formula, space group, system, theory, result, experiment
Sr2CaAl, "P4mm, No. 99", -, DFT-PBEsol, lattice parameter a 3.885 angstrom; c 9.991 angstrom; density 2.669 g/cm3; mean nearest-neighbor separation 3.423 angstrom, -
SnMoSe4, "Cm, No. 8", -, r2SCAN+rVV10, "lattice parameter a 12.32 angstrom; unit-cell edge length b 3.511 angstrom; c 6.570 angstrom; density 6.291 g/cm3; mean nearest-neighbor separation 2.571 angstrom; ∠(a, c) of the conventional cell 99.87 degrees", -
Rb2AuH5, "I4mm, No. 107", -, DFT-PBEsol, lattice parameter a 5.907 angstrom; c 8.840 angstrom; density 4.016 g/cm3; mean nearest-neighbor separation 2.003 angstrom, -
MgZn3O4, "P-4m2, No. 115", -, DFT-r2SCAN, lattice parameter a 3.232 angstrom; c 9.065 angstrom; density 4.989 g/cm3; mean nearest-neighbor separation 1.970 angstrom, -
Ag3VSSe3, "R3m, No. 160", -, DFT-HSE06, lattice parameter a 8.635 angstrom; c 11.04 angstrom; density 4.498 g/cm3; mean nearest-neighbor separation 2.372 angstrom, -
Pb5GeSn4, "I-4m2, No. 119", 4 GPa, DFT-r2SCAN, lattice parameter a 4.585 angstrom; c 32.43 angstrom; density 7.713 g/cm3; mean nearest-neighbor separation 2.795 angstrom; average nearest-neighbor distance at the 4-coordinate Pb site 2.809 angstrom, -
Pb2Fe2OS2F2, "I4/mmm, No. 139", (001) plane strained biaxially by -1%, DFT-r2SCAN, lattice parameter a 3.953 angstrom; c 18.81 angstrom; density 7.278 g/cm3; mean nearest-neighbor separation 2.355 angstrom; shortest O nearest-neighbour distance 1.976 angstrom; distance from oxygen to the furthest atom in its first coordination sphere 1.976 angstrom, -
Rb2KAt3, "P-3m1, No. 164", -, DFT-r2SCAN, lattice parameter a 5.284 angstrom; c 12.97 angstrom; density 4.448 g/cm3; mean nearest-neighbor separation 3.721 angstrom, -
MgY3C, "Pm-3m, No. 221", -, DFT-r2SCAN, lattice parameter a 4.993 angstrom; density 4.042 g/cm3; mean nearest-neighbor separation 2.703 angstrom, -
Cd2Fe3Si, "R-3m, No. 166", (0001) plane strained biaxially by +0.8%, DFT-r2SCAN, lattice parameter a 5.223 angstrom; c 11.34 angstrom; density 7.822 g/cm3; mean nearest-neighbor separation 2.544 angstrom; shortest Fe nearest-neighbour distance 2.417 angstrom; distance from iron to the furthest atom in its first coordination sphere 2.963 angstrom, -
Ti3S2Se4, "P3m1, No. 156", (0001) plane strained biaxially by +0.5%, r2SCAN+D3(BJ), lattice parameter a 3.506 angstrom; c 17.80 angstrom; density 4.588 g/cm3; mean nearest-neighbor separation 2.489 angstrom; shortest Se nearest-neighbour distance 2.538 angstrom; distance from selenium to the furthest atom in its first coordination sphere 2.565 angstrom, -
RuAl2, I4/mmm, -, DFT-r2SCAN, lattice parameter a 3.122 angstrom; c 8.434 angstrom; density 6.262 g/cm3; mean nearest-neighbor separation 2.584 angstrom; min. NN distance for Ru 2.584 angstrom, RuAl2 (Fddd): density 6.206 g/cm³ (X-ray)
B3N2P, "Imm2, No. 44", -, DFT-r2SCAN, lattice parameter a 2.788 angstrom; unit-cell edge length b 8.422 angstrom; c 3.948 angstrom; density 3.276 g/cm3; mean nearest-neighbor separation 1.643 angstrom; shortest B nearest-neighbour distance 1.596 angstrom, -
AlB2P2As, "Imm2, No. 44", 2.5 GPa, DFT-HSE06, lattice parameter a 3.390 angstrom; unit-cell edge length b 3.414 angstrom; c 15.14 angstrom; density 3.515 g/cm3; mean nearest-neighbor separation 2.066 angstrom; shortest B nearest-neighbour distance 2.007 angstrom, -
Hf2ZnN, "P63/mmc, No. 194", 4.5 GPa, DFT-r2SCAN, lattice parameter a 3.194 angstrom; c 13.68 angstrom; density 11.99 g/cm3; mean nearest-neighbor separation 2.379 angstrom; shortest Zn nearest-neighbour distance 2.858 angstrom; distance from zinc to the furthest atom in its first coordination sphere 3.194 angstrom, -
YPd5Si, "P4/mmm, No. 123", -, DFT-r2SCAN, lattice parameter a 4.011 angstrom; c 7.097 angstrom; density 9.441 g/cm3; mean nearest-neighbor separation 2.561 angstrom, -
Y2Sc2AlN5, "R3m, No. 160", -, DFT-HSE06, lattice parameter a 3.240 angstrom; c 39.43 angstrom; density 5.070 g/cm3; mean nearest-neighbor separation 2.267 angstrom; shortest Sc nearest-neighbour distance 2.258 angstrom; distance from scandium to the furthest atom in its first coordination sphere 2.275 angstrom, -
Au3In, "Pmmn, No. 59", -, DFT-r2SCAN, lattice parameter a 4.693 angstrom; unit-cell edge length b 6.021 angstrom; c 5.211 angstrom; density 15.92 g/cm3; mean nearest-neighbor separation 2.912 angstrom; shortest In nearest-neighbour distance 2.910 angstrom, "a = 4.746, b = 5.864, c = 5.168 Å (X-ray diffraction, on the paper's own axes)"
Mg5S3Se2, Cm, -1.2% biaxial strain in the (001) plane, DFT-r2SCAN, lattice parameter a 13.39 angstrom; unit-cell edge length b 4.035 angstrom; c 10.03 angstrom; density 2.619 g/cm3; mean nearest-neighbor separation 2.467 angstrom; shortest Mg nearest-neighbour distance 2.439 angstrom, -
Pt2CuAl, "P4/mmm, No. 123", -, DFT-r2SCAN, lattice parameter a 3.967 angstrom; c 3.495 angstrom; density 14.51 g/cm3; mean nearest-neighbor separation 2.643 angstrom, -
MgHgTe2, "I-42d, No. 122", -, DFT-r2SCAN, lattice parameter a 6.502 angstrom; c 13.10 angstrom; density 5.760 g/cm3; mean nearest-neighbor separation 2.809 angstrom; shortest Hg nearest-neighbour distance 2.849 angstrom; distance from mercury to the furthest atom in its first coordination sphere 2.849 angstrom, -
La3AuS6, "P-1, No. 2", (001) plane strained biaxially by -3.6%, DFT-HSE06, lattice parameter a 4.399 angstrom; unit-cell edge length b 6.603 angstrom; c 8.911 angstrom; density 5.306 g/cm3; mean nearest-neighbor separation 2.579 angstrom; shortest S nearest-neighbour distance 2.347 angstrom, -
calcium ferrite-type SrIn2O4, -, (001) plane strained biaxially by -1.6%, DFT-r2SCAN, lattice parameter a 9.693 angstrom; unit-cell edge length b 3.224 angstrom; c 11.68 angstrom; density 6.938 g/cm3; mean nearest-neighbor separation 2.220 angstrom; shortest Sr nearest-neighbour distance 2.526 angstrom, "SrIn2O4 (Pnma): a = 9.809, b = 3.265, c = 11.449 Å (diffraction, on the paper's own axes)"
HfSSe, "P3m1, No. 156", (0001) plane strained biaxially by -4.5%, r2SCAN+D3(BJ), lattice parameter a 3.516 angstrom; c 6.146 angstrom; density 7.309 g/cm3; mean nearest-neighbor separation 2.542 angstrom; shortest Se nearest-neighbour distance 2.627 angstrom; distance from selenium to the furthest atom in its first coordination sphere 2.627 angstrom, -